Computed values

GGA-PBE run on boron nitride, free-standing 2D crystal, uniaxial strain of -1.2% parallel to the shortest primitive vector finished: lowest zone-center optical phonon frequency (negative if imaginary) = 802.1 cm⁻¹
revPBE run on Ir5Ni3Ge4 (space group Pmm2), at 6 GPa finished: DOS within ~0.4 eV of EF = 0.565 states/eV per atom
PBE+D3(BJ) run on MoSeTe (space group P63mc), -1.6% equibiaxial strain in (0001) finished: average volume per atom = 21.1 Å³ per atom
MACE-MPA-0 (machine-learned potential) run on CdMn4S5 (space group R-3m), +1.5% equibiaxial strain in (0001) finished: energy relative to the unstrained structure = 2.011 meV/atom, average in-plane normal stress (+ tensile, − compressive) = 1.211 GPa
r²SCAN run on ZrTiN2 (space group Cmmm), -0.5% equibiaxial strain in (010) finished: cell parameter a = 8.833 Å, unit cell dimension b = 12.56 Å, c-axis length = 3.112 Å, ρ = 6.427 g cm⁻³, avg. NN distance rNN = 2.158 Å, min. Ti–1NN distance = 2.106 Å
GGA-PBE run on LuNiSn4 (space group Cmmm) finished: ΔEf = -0.29 eV/atom
GGA-PBE run on NbTa5 (space group Cmmm), on the lattice of NbMo5 finished: DOS within ~0.2 eV of EF = 1.121 states/eV per atom
HSE06 run on LaPb2TaO6 (space group Pmm2) finished: calculated electronic band gap = 2.81 eV
GGA-PBEsol run on In2GaAlSe6 (space group R3) finished: ρ = 5.772 g cm⁻³, avg. NN distance rNN = 2.558 Å, cell parameter a = 6.678 Å, c-axis length = 17.88 Å, average distance from the Se site to its 4 nearest neighbors = 2.673 Å
r2SCANh run on Ba2ZrSnO6 (space group P4/mmm), 8 GPa finished: calculated minimum direct band gap = 5.749 eV; vs experimental value: BaZr0.5Sn0.5O3 (alloy, Pm-3m) at ambient pressure: band gap = 4.2 eV (UV-vis diffuse reflectance at room temperature)
GGA-PBEsol run on Fe3Pt2Ni3 (space group Pmmm) finished: average volume per atom = 12.0 Å³ per atom
WC run on GaAl2As3 (space group P3m1), +2.4% equibiaxial strain in (0001) finished: average volume per atom = 24.1 Å³ per atom